First-principles data

## ScCuSi [P6_3/mmc], (0001) biaxial strain, ε = +0.8%
rSCAN results
theoretical band gap: 0.0 eV

## WTi2O6 [C2]
HSE06 hybrid DFT results
remark: doubtful
theoretical band gap: 0.4 eV

## CaFe2Si2 [I4/mmm], +1% axial strain in the [100] direction
HSE06 hybrid DFT results
theoretical band gap: 0.0 eV

## Hf3SnS8 [P2]
evGW@r²SCAN results
theoretical band gap: 1.2 eV

## BaMgCu2 [R-3m], cell parameters taken from BaMgAu2
HSE06 hybrid DFT results
theoretical band gap: 0.0 eV

## Al3InSb4 [P-43m]
HSE06 hybrid DFT results
theoretical band gap: 1.5 eV

## sphalerite ZnTe, -0.8% axial strain in the [111] direction
HSE06 hybrid DFT results
theoretical band gap: 2.2 eV
lab value: unstrained ZnTe (cubic, F-43m): band gap = 2.28 eV (300 K, direct)

## Ca3GeO [Imma], +2.25% (001) biaxial strain, out-of-plane dimension fixed
HSE06 hybrid DFT results
theoretical band gap: 0.6 eV
lab value: unstrained Ca3GeO (Imma): band gap = 0.8 eV (powder, diffuse reflectance)